Calculated properties

crystal; space group; system; measured; method; remark; result
tetragonal Ba₂H₅Ir; I4mm, tetragonal; -; -; vdW-DF-C09; -; lowest zone-center optical phonon frequency (negative if imaginary) 90.42 1/cm
Y4RuZn3; P4/mmm; -; -; rev-vdW-DF2; -; ΔEf -0.40 eV per atom
hexagonal BiK₂Na; P6₃/mmc, hexagonal; ε_biax = -2% in the (0001) plane; -; optB88-vdW; doubtful: the gap is so narrow that the bands may be crossed or inverted; computed smallest direct gap 0.045 eV
orthorhombic HgLaS₂; Pmma, orthorhombic; -; -; N12; -; ΔEf -0.98 eV per atom
CrMoAu10; C2/m; -; -; HISS; -; "density of states within about 0.4 eV of the Fermi energy 0.271 states/eV per atom; spin polarization near EF 11.45 %; largest on-site spin moment 4.290 Bohr magnetons"
rhombohedral AlGaMg₃O₆; R3m, rhombohedral; -; -; MACE-MPA-0 (machine-learned potential); -; bulk elastic modulus 148 GPa
monoclinic AlScTe₃; P2₁/m, monoclinic; -; -; DFT-PBEsol; -; Debye temperature from elastic constants 164.2 K
Sr2Sc2O5; C2/m; -; -; DFT-PBEsol; -; average volume per atom 13.8 Å³/atom
hexagonal AlB₂Hf₄Te; P-6m2, hexagonal; -; -; MACE-MPA-0 (machine-learned potential); -; ΔEf -0.61 eV per atom
GaAuBi2; R3m; at 1.5 GPa; -; DFT-HSE06; -; "density of states within about 0.2 eV of the Fermi energy 0.417 states/eV per atom; Fermi velocity averaged over the Fermi surface 6.834 10⁵ m/s"
MgLaNS; R3m; -; -; DFT-PBEsol; -; average volume per atom 17.9 Å³/atom
orthorhombic strontium zirconium trioxide; Imma, orthorhombic; -; SrZrO3 (Pnma): volume 13.79 Å³/atom (diffraction); r²SCAN+rVV10; -; average volume per atom 13.8 Å³/atom
triclinic CuW; P-1, triclinic; -; -; DFT (LDA); -; density of states within about 0.4 eV of the Fermi energy 0.645 states/eV per atom
monoclinic Cd₂ClI₅Mn; Cm, monoclinic; [100] axis strained by +3%, remaining dimensions unchanged; -; r²SCAN+rVV10; -; net magnetization 0.56 μB/atom
monoclinic La₂SbSe; C2/m, monoclinic; -; -; DFT-HSE06; -; density of states within about 0.4 eV of the Fermi energy 0.351 states/eV per atom
monoclinic Al₂TaW; Pm, monoclinic; -; -; PET-OMat-S (machine-learned potential); -; average volume per atom 16.1 Å³/atom
cubic Rh₇V; Fm-3m, cubic; -; -; DFT-HSE06; -; density of states within about 0.2 eV of the Fermi energy 0.812 states/eV per atom
trigonal cadmium metaarsenate; P-31m, trigonal; -; -; DFT-HSE06; -; computed smallest direct gap 4.607 eV
RbLiCdF6; P312; -; -; PET-MAD-S 1.6 (machine-learned potential); -; "polycrystalline shear modulus in the Voigt-Reuss-Hill approximation 11.41 GPa; aggregate Young's modulus Y (VRH) 29.70 GPa; elastic tensor component C11 41.88 GPa; elastic tensor component C12 19.95 GPa; elastic tensor component C13 15.54 GPa; elastic tensor component C33 39.78 GPa"
cubic Rh₃Sb; Pm-3m, cubic; -; -; DFT-PBEsol; -; electrical resistivity at 300 K 18.9 μΩ cm
rhombohedral I₂KTl; R3m, rhombohedral; -; -; DFT-PBEsol; -; average volume per atom 42.3 Å³/atom
Al3BP3Sb; P3m1; -; -; PET-OMAD-S (machine-learned potential); without LO-TO splitting; maximum zone-center phonon frequency (no LO-TO splitting) 604 1/cm
trigonal tricalcium dinitride; P-3m1, trigonal; ε_biax = +1.2% in the (10-10) plane; unstrained Ca3N2 (α, anti-bixbyite, Ia-3): band gap 1.55 eV; GW (G0W0@r²SCAN); -; computed band gap 2.58 eV
trigonal BaO₆PtW; P312, trigonal; -; -; MS1; -; orientationally averaged effective hole mass (harmonic average) 1.445 m_0
tetragonal silver(II) sulphate; I-4, tetragonal; -; -; r²SCAN+D4; -; density of states within about 0.2 eV of the Fermi energy 0.606 states/eV per atom
monoclinic AcCuF₆; C2/m, monoclinic; pressure: 7.5 GPa; -; r²SCAN+rVV10; -; net magnetization 0.00 μB/atom
trigonal Ag₂NaTe₂Tl; P-3m1, trigonal; -; -; DFT-PBEsol; doubtful: the gap is so narrow that the bands may be inverted; average electron effective mass 0.04 m_0
orthorhombic B₂Rh₂Y; Fddd, orthorhombic; -; -; PET-OMAD-S (machine-learned potential); -; average volume per atom 14.0 Å³/atom
TaMoS3Se; P3m1; -; -; HISS+SOC; -; density of states within about 0.2 eV of the Fermi energy 0.222 states/eV per atom
hexagonal AgAl₅Y₃; P-62m, hexagonal; -; -; HISS+SOC; -; computed band gap 0.00 eV
BeZn4S3Te2; R3m; -; -; DFT-HSE06; -; computed band gap 1.39 eV
monoclinic S₅SeSn₂Zr; Cm, monoclinic; -; -; SCAN+rVV10; -; average volume per atom 23.8 Å³/atom